Computed values

bulk Janus 3R-MoSSe, two-dimensional structure, 1-layer-thick film
functional: rev-vdW-DF2
remark: doubtful
conduction band minimum below the vacuum level: 3.8 eV

wurtzite LiCl, (10-10)-oriented surface, 3.4 Å thick film
functional: HSE06
conduction band minimum below the vacuum level: 1.4 eV

β-Ge3N4 in P63/m, #176, (0001)-oriented surface, 4.7 Å thick film
functional: PBEsol
conduction band minimum below the vacuum level: 5.7 eV

Janus PtSSe in P3m1, #156, two-dimensional structure, 1-layer-thick film
functional: r2SCAN
remark: doubtful
conduction band minimum below the vacuum level: 4.9 eV

ordered Ga0.2Al0.8Sb in Imm2, #44, (010)-oriented surface, 10.9 Å thick film
functional: r2SCAN
conduction band minimum below the vacuum level: 4.2 eV

CdGeAs2, thin (110)-oriented layer, thickness ≈ 8 Å, indices referred to the ordered cell
functional: r2SCAN
conduction band minimum below the vacuum level: 4.4 eV

ordered CrCl1.5Br1.5 in R3, #146, two-dimensional structure, 2-layer-thick film
functional: MS2
remark: doubtful
conduction band minimum below the vacuum level: 4.3 eV

fluorite-type BaF2, (111)-oriented surface, 7.2 Å thick film
functional: HSE06@PBE
conduction band minimum below the vacuum level: 1.0 eV

rock-salt SnSe in Fm-3m, (001) surface, 12.0 Å film
functional: SCAN
conduction band minimum below the vacuum level: 3.5 eV
measured: SnSe (orthorhombic (GeS-type, Pnma)): electron affinity 4.03 eV ((100) face, photoemission plus optical absorption)

InCuTe2 in I-42d, #122, (110)-oriented surface, 6.6 Å thick film
functional: PBEsol
conduction band minimum below the vacuum level: 4.6 eV

polar orthorhombic ZrO2, (100)-oriented surface, 10.5 Å thick film
functional: PW91
conduction band minimum below the vacuum level: 3.7 eV
measured: ZrO2 (phase not stated): electron affinity 2.4 eV

SbAsO4 in P21/m, #11, two-dimensional structure, 2-layer-thick film
functional: PBEsol+D3(BJ)
conduction band minimum below the vacuum level: 2.8 eV

ordered Hf0.4Zr0.2Ti0.4S2 in C2, #5, two-dimensional structure, 1-layer-thick film
functional: PBE+D3(BJ)
conduction band minimum below the vacuum level: 5.5 eV

cubic diamond (C), (110)-oriented surface, slab thickness 3.8 Å, H-passivated
functional: r2SCAN
conduction band minimum below the vacuum level: 0.7 eV

Sn2CaMg2S5 in I4/mmm, #139, (100)-oriented surface, 4.0 Å thick film
functional: PW91
conduction band minimum below the vacuum level: 2.8 eV

ordered CdSe0.6Te0.4 in Imm2, #44, (100)-oriented surface, 9.0 Å thick film
functional: PBEsol+D3(BJ)
conduction band minimum below the vacuum level: 4.2 eV

HfSSe in P3m1, #156, two-dimensional structure, 1-layer-thick film
functional: LDA
remark: doubtful
conduction band minimum below the vacuum level: 5.2 eV

GaSe in C2/m, #12, two-dimensional structure, 1-layer-thick film
functional: r2SCAN
conduction band minimum below the vacuum level: 3.5 eV
measured: GaSe (phase not stated): electron affinity 3.35 eV

TiO2-B, (001)-oriented surface, 19.0 Å thick film
functional: PBEsol
conduction band minimum below the vacuum level: 4.7 eV
measured: TiO2 (rutile, P42/mnm): electron affinity 3.9 eV (approximate)

ordered Sn0.5Ge0.5Bi2Te4 in C2/m, #12, two-dimensional structure, 1-layer-thick film
functional: vdW-DF-C09
conduction band minimum below the vacuum level: 4.4 eV

alpha-quartz SiO2, (0001)-oriented surface, 9.1 Å thick film
functional: TPSS
conduction band minimum below the vacuum level: 4.4 eV
measured: SiO2 (amorphous): electron affinity 0.9 eV (298 K)

ordered In0.5Ga0.5P0.5As0.5 in Cm, #8, (010)-oriented surface, 8.1 Å thick film
functional: HSE06@PBE
conduction band minimum below the vacuum level: 3.7 eV

rock-salt KCl in Fm-3m, (001) surface, 9.4 Å film
functional: LDA
conduction band minimum below the vacuum level: 1.4 eV
measured: KCl (Fm-3m): electron affinity 0.38 eV (single crystal, additively coloured crystal with K colloids, 300-450 C, assuming metal work function 2.2 eV, electronic conductivity temperature dependence)

ordered SnSe1.25S0.75 in Cm, #8, two-dimensional structure, 3-layer-thick film
functional: r2SCAN+D3(BJ)-ATM
remark: doubtful
conduction band minimum below the vacuum level: 5.3 eV